Calculated properties

With r2SCAN+U+rVV10, we obtain for Li2MnF4 [C2/c] a calculated band gap of 4.14 eV.
Calculations on 1T-hafnium disulfide with r2SCAN+D4 yield a calculated band gap of 1.43 eV. In experiments on it, the band gap is 1.96 eV (1T octahedral layered).
With r²SCAN, we obtain for gallium monoiodide [Cmcm, No. 63] a calculated band gap of 2.04 eV.
With DD-RSH-CAM with spin-orbit coupling, we obtain for cesium hexachloroselenate [Fm-3m, No. 225] a calculated band gap of 4.43 eV.